First-principles data

monoclinic Na6ZnSn2 (C2/m), (010)-oriented surface, film thickness 5.5 Å by r²SCAN (remark: doubtful: the gap is so narrow that the bands may be crossed or inverted) => calculated direct gap Eg,dir 0.049 eV
monoclinic Al5GaAs3I3 (Cm) by LDA => calculated electronic band gap 0.00 eV
PtSb2 (P-3m1), (11-20) surface, 7.9 Å film by GGA-PBE => N(E) within ~0.2 eV of EF 0.637 states/eV per atom
CdMnBr2Cl2, sheet by GGA-PBE => maximum spin magnetic moment on a single atom 4.330 μ_B
trigonal CrMoN2 (P-3m1) by GGA-PBE => N(E) within ~0.4 eV of EF 0.678 states/eV per atom
monoclinic Ga5AlAsSb5 (Cm) by GGA-PBE => bulk elastic modulus 47 GPa
TiSiO4 (I41md), (110) surface, 6.6 Å film by MACE-MPA-0 (machine-learned potential) => surface energy per unit area 0.74 J/m^2
tetragonal Ni2ZnGa (P4/mmm), (110)-oriented surface, film thickness 8.1 Å by SevenNet-0 (machine-learned potential) => surface energy per unit area 1.14 J/m^2
trigonal ScInGaN3 (P3m1), (11-20)-oriented surface, film thickness 4.8 Å by GGA-PBEsol => average distance from each atom to its closest neighbor 2.068 Å, film thickness t from the outermost nuclear positions 3.449 Å, separation of the closest pair of atoms 1.935 Å
orthorhombic FeCoB (Fmmm) by GGA-PBEsol => mean atomic volume 8.5 Å³ per atom
Si3As2P, 2D form by LDA => electron affinity 4.20 eV
GeO2, film, in (0001) orientation,, thickness ~10 Å, Se replacing the outermost O atoms by GGA-PBE => E_vac − E_VBM 5.40 eV
4H hexagonal Ag by SCC-DFTB (tight binding) => mean atomic volume 19.3 Å³ per atom [experiment: volume 18.04 Å³/atom (diffraction)]
Li2Ag4SnGe (R-3m), neutral Li-on-Ge antisite, 32-atom cell by GGA-PBEsol (remark: doubtful) => N(E) within ~0.4 eV of EF 0.229 states/eV per atom
layered hexagonal AlN (P63/mmc), (10-10)-oriented surface, film thickness 8.6 Å by HSE06@PBE => E_vac − E_VBM 5.56 eV [experiment: AlN (P63mc): ionisation energy 9.5 eV (air-exposed epitaxial film, unchanged after sputter and anneal, synchrotron ARUPS)]
monoclinic CsLiH4SO5 (Cm), neutral Va_O (site 3 of 4), 24-site supercell, all Δμ = 0 relative to the elemental phases by SevenNet-l3i5 (machine-learned potential) => defect formation enthalpy ΔHf 3.73 eV